Simulation summary

formula  symmetry  case  experiment  functional  remark  theoretical smallest valence-to-conduction band gap at the same k-point [eV]
Au2S  Pn-3m  -  -  GW (G0W0@PBE)  -  2.571
KLiTe  P4/nmm  -  -  DFT-HSE06  -  3.399
C2SiTi  P-4m2  on the lattice of GeSiC2  -  DFT-PBE  -  0.575
half-Heusler HfNiSn  F-43m  -  -  DFT-PBE  -  1.174
wurtzite InN  P63mc  +3.6% biaxial strain in the (0001) plane  unstrained InN (P63mc): band gap 0.7 eV (300 K, direct)  HSE06+D3(BJ)  doubtful: the step to a band edge, which was taken from another method's bands, may not hold here  0.494
KNa2Sb  Fm-3m  at 6 GPa  KNa2Sb (Fm-3m) at ambient pressure: band gap 1.0 eV  rSCAN  -  2.343
MgZnO2  P3m1  -  MgZnO2 (alloy, P63mc): band gap 4.5 eV (film)  HSE06@PBE  -  3.592
CCdN2  R-3m  -  -  PBE0@PBE  -  4.375
cubic NaO4Cl  F-43m  -  -  DFT-PBEsol  -  4.621
GeO4Ti  Cmmm  -  -  DFT-HSE06  -  2.937
TiSiO4  I-4m2  -  -  RPBE  doubtful: the cell's symmetry or starting geometry may have kept it from a lower structure  4.335
rock salt BaS  Fm-3m  +0.5% biaxial strain in the (001) plane  unstrained BaS (NaCl structure, Fm-3m): smallest direct gap 3.94 eV (2 K, at X)  DFT-HSE06  -  3.235